DFT results

BeSiAsP (Cc), Li on Be's site / a hydrogen-like model (on r2SCAN's band mass) (remark: a hydrogen-like estimate) / depth of the deepest CTL from the closest band edge 0.05 eV / acceptor level above the VBM 0.05 eV
KCuZrTe3 (P21/m, no. 11) / r2SCAN+rVV10 / volume 29.8 Å³ per atom
CsYZnTe3 (Cmcm, no. 63) / DD-r2SCANH with spin-orbit coupling / calculated energy band gap 2.35 eV
Ba2InSbSe5 (Cmc21, no. 36) / HSE06 / calculated energy band gap 1.48 eV; vs expt.: band gap = 1.92 eV (powder)
BaPtSn3 (I4mm, no. 107) / r²SCAN / magnetization M 0.00 Bohr magnetons per atom
SrZn4O5 (P63mc, no. 186) / r²SCAN / magnetization M 0.00 Bohr magnetons per atom
AgAsS (Pnma, no. 62) / r²SCAN / volume 23.4 Å³ per atom
wurtzite ZnO (P63mc) / HSE06 / calculated energy band gap 2.53 eV; vs expt.: band gap = 3.2 eV (wurtzite)
Ba2Cu2ThTe5 (C2/m, no. 12) / r²SCAN / magnetization M 0.00 Bohr magnetons per atom
BaZn2O3 (Cmc21), neutral O vacancy / r²SCAN / change in total supercell magnetisation on introducing a vacancy 0.00 μB
Hf5NiPb3 (P63/mcm, no. 193), (0001) facet, without spin polarization / r2SCAN+rVV10 / workfunction 3.62 eV
NiAsO3 (P1), neutral Ni vacancy, Ni-rich / r2SCAN+U / defect formation energy 4.69 eV